Computed values

Task: estimate the GGA-PBE result for the (10-10) surface of NiPdSi (P-62m) (15.9 Å slab).
Answer: surface energy γ 1.71 J/m^2

Q: What does SevenNet-0 (machine-learned potential) give for the (100) surface of Sn<sub>4</sub>CuAu<sub>3</sub> (C2/m) (5.4 Å slab)?
A: The surface energy γ is 0.55 J/m^2.

Q: What does TPSS give for the (010) surface of AlGa<sub>2</sub>In<sub>2</sub>P<sub>5</sub> (Imm2) (4.0 Å slab) (remark: doubtful: it includes the strain energy of another functional's geometry)?
A: The surface energy γ is 0.54 J/m^2.

Q: What does GGA-PBEsol give for the (100) surface of SrCuZnGe2 (I-4m2) (8.5 Å film)?
A: The surface energy γ is 1.03 J/m^2.

Task: estimate the GGA-PBEsol result for the (11-20) surface of TiBeCTe (R3m) (6.7 Å slab) (remark: doubtful: the cells may differ in a second way, such as a distortion that only some of them made, so their differences needn't come from the stated change).
Answer: surface energy γ -0.56 J/m^2

Q: What does PW91 give for the (110) surface of ordered PbS<sub>0.2</sub>Se<sub>0.8</sub> (I4/mmm) (12.1 Å slab) (remark: doubtful: it includes the strain energy of another functional's geometry)?
A: The surface energy γ is 0.17 J/m^2.

Q: What does PBE+D3(BJ) give for the (100) surface of In<sub>3</sub>PSb<sub>2</sub> (I-4m2) (6.8 Å slab) (remark: doubtful: it includes the strain energy of another functional's geometry)?
A: The surface energy γ is 0.63 J/m^2.

Q: What does GGA-PBEsol give for the (010) surface of Ni2SiGe (Pmc21) (11.3 Å film)?
A: The surface energy γ is 2.25 J/m^2.

Task: estimate the GGA-PBEsol result for the (11-20) surface of Al<sub>2</sub>GaNi<sub>2</sub> (P3m1) (6.0 Å slab).
Answer: surface energy γ 1.76 J/m^2

Q: What does DFT-LDA give for the (0001) surface of alpha-quartz beryllium fluoride (5.3 Å slab) (remark: doubtful: it includes the strain energy of another functional's geometry)?
A: The surface energy γ is 1.34 J/m^2.

Task: estimate the MACE-MPA-0 (machine-learned potential) result for the (11-20) surface of HgZnSSe (R3m) (6.2 Å film).
Answer: surface energy γ 0.25 J/m^2

Q: What does r²SCAN give for the (100) surface of matlockite-type BaFCl (6.5 Å slab)?
A: The surface energy γ is 0.53 J/m^2.

Q: What does MACE-MPA-0 (machine-learned potential) give for the (110) surface of ordered Ge<sub>0.5</sub>Si<sub>0.5</sub>O<sub>2</sub> (C222<sub>1</sub>) (15.0 Å slab)?
A: The surface energy γ is 0.92 J/m^2.

Task: estimate the SevenNet-l3i5 (machine-learned potential) result for the (11-20) surface of ordered ZnSe<sub>0.5</sub>Te<sub>0.5</sub> (R3m) (4.2 Å slab).
Answer: surface energy γ 0.19 J/m^2

Q: What does GGA-PBE give for the (010) surface of TiSi (Cmmm) (16.5 Å film) (remark: doubtful: it includes the strain energy of another functional's geometry)?
A: The surface energy γ is 1.20 J/m^2.

Q: What does MACE-MPA-0 (machine-learned potential) give for the (110) surface of bcc tantalum metal (4.6 Å slab)?
A: The surface energy γ is 2.22 J/m^2.
In the lab, Ta (bcc, Im-3m) shows a mean surface energy of 2.9 J/m² (best value, extrapolated to 0 K).

Task: estimate the GGA-PBE result for the (100) surface of copper antimony disulfide (Pmn2<sub>1</sub>) (7.7 Å slab) (remark: doubtful: it includes the strain energy of another functional's geometry).
Answer: surface energy γ 0.08 J/m^2

Q: What does PET-OMat-S (machine-learned potential) give for the (010) surface of PtTiSi (Pnma) (5.7 Å slab)?
A: The surface energy γ is 2.09 J/m^2.

Q: What does GGA-PBE give for the (11-20) surface of lithium borocarbide (P6<sub>3</sub>/mmc) (4.1 Å slab)?
A: The surface energy γ is 2.96 J/m^2.

Q: What does PET-OMAD-S (machine-learned potential) give for the (001) surface of Pt (Fm-3m) (7.9 Å film)?
A: The surface energy γ is 2.06 J/m^2.
Measurements on Pt (Fm-3m) find a mean surface energy of 2.49 J/m² (by extrapolating the liquid's surface tension to 0 K).

Task: estimate the revPBE+D3(BJ) result for the (11-20) surface of ZnMgSSe (P3m1) (8.1 Å slab) (remark: doubtful: it includes the strain energy of another functional's geometry).
Answer: surface energy γ 0.60 J/m^2

Task: estimate the MACE-MPA-0 (machine-learned potential) result for the (100) surface of W2Co2BAs (Pmn21) (6.8 Å film).
Answer: surface energy γ 2.48 J/m^2

Task: estimate the GGA-PBE result for the (10-10) surface of WTeO6 (R-3) (5.9 Å film) (remark: doubtful: it includes the strain energy of another functional's geometry).
Answer: surface energy γ 0.50 J/m^2

Task: estimate the DFT-LDA result for the (11-20) surface of LiBSe<sub>2</sub> (P3m1) (7.0 Å slab).
Answer: surface energy γ -0.04 J/m^2

Q: What does GGA-PBE give for the (11-20) surface of ordered PbS<sub>0.5</sub>Se<sub>0.5</sub> (R-3m) (6.4 Å slab) (remark: doubtful: it includes the strain energy of another functional's geometry)?
A: The surface energy γ is 0.50 J/m^2.

Task: estimate the GGA-PBE result for the (010) surface of orthorhombic nickel germanide (7.0 Å slab).
Answer: surface energy γ 1.40 J/m^2

Q: What does MACE-MPA-0+D3(BJ) (machine-learned potential) give for the (001) surface of ZrSnO4 (I41/amd) (5.2 Å film)?
A: The surface energy γ is 1.80 J/m^2.

Q: What does GGA-PBEsol give for the (110) surface of nickel disilicide (Fm-3m) (11.5 Å slab)?
A: The surface energy γ is 1.32 J/m^2.

Q: What does DFT-LDA give for the (010) surface of AlIn<sub>2</sub>PAs<sub>2</sub> (Cm) (6.3 Å slab) (remark: doubtful: it includes the strain energy of another functional's geometry)?
A: The surface energy γ is 0.80 J/m^2.

Task: estimate the RPBE result for the (11-20) surface of AlGaNP (P3m1) (10.6 Å slab) (remark: doubtful: it includes the strain energy of another functional's geometry).
Answer: surface energy γ 0.27 J/m^2

Q: What does MACE-MPA-0 (machine-learned potential) give for the (10-10) surface of Pb<sub>6</sub>SeTe<sub>5</sub> (P-3m1) (3.9 Å slab)?
A: The surface energy γ is 0.33 J/m^2.

Q: What does MACE-MPA-0 (machine-learned potential) give for the (100) surface of WNb (Cmme) (9.7 Å slab)?
A: The surface energy γ is 2.99 J/m^2.